{"formula": "BaSnS3", "sg": "Pnma", "xc": "an optimally tuned hybrid with spin-orbit coupling", "computed VBM–CBM gap [eV]": 2.06}
{"formula": "Be2Sn2SbP3", "sg": "C2", "xc": "r2SCAN meta-GGA", "computed VBM–CBM gap [eV]": 0.60}
{"formula": "CaC4O4", "sg": "I41/amd", "xc": "an optimally tuned hybrid", "computed VBM–CBM gap [eV]": 7.60}
{"formula": "CaBe2Ge2-type YIr2Si2", "xc": "r2SCAN meta-GGA", "computed VBM–CBM gap [eV]": 0.00, "experiment": "band gap = 0 eV (a metal, no gap)"}
{"formula": "Zr6NiGa2", "sg": "P-62m", "xc": "r2SCAN meta-GGA", "computed VBM–CBM gap [eV]": 0.00}
{"formula": "Sc2Ge2O7", "sg": "P21/c", "xc": "DD-RSH-CAM with spin-orbit coupling", "computed VBM–CBM gap [eV]": 7.73}
{"formula": "Mo2NiP", "sg": "C2/m", "xc": "r2SCAN meta-GGA", "computed VBM–CBM gap [eV]": 0.00}
{"formula": "Zn2SiO4 phase II", "xc": "HSE06 hybrid DFT", "computed VBM–CBM gap [eV]": 4.74, "experiment": "Zn2SiO4 (willemite, R-3): band gap = 5.4 eV"}
{"formula": "Ba2CaP2", "sg": "P21/c", "xc": "HSE06 hybrid DFT", "computed VBM–CBM gap [eV]": 2.18}
{"formula": "HfTaRe2", "sg": "Fm-3m", "xc": "r2SCAN meta-GGA", "computed VBM–CBM gap [eV]": 0.00}
{"formula": "Cd3Te2S", "sg": "Cc", "xc": "HSE06 hybrid DFT", "computed VBM–CBM gap [eV]": 1.49}
{"formula": "CuGa3P2Te2", "sg": "P-4m2", "xc": "r2SCAN meta-GGA", "computed VBM–CBM gap [eV]": 0.56}
{"formula": "La2O2Te", "sg": "I4/mmm", "xc": "HSE06 hybrid DFT", "computed VBM–CBM gap [eV]": 2.78}
{"formula": "LaBN2", "sg": "P-1", "xc": "DD-r2SCANH with spin-orbit coupling", "computed VBM–CBM gap [eV]": 3.53}
{"formula": "In2SbP", "sg": "I-42d", "xc": "HSE06 hybrid DFT", "computed VBM–CBM gap [eV]": 0.76}
{"formula": "SrMg2O3", "sg": "P-3m1", "xc": "DD-r2SCANH with spin-orbit coupling", "computed VBM–CBM gap [eV]": 6.30}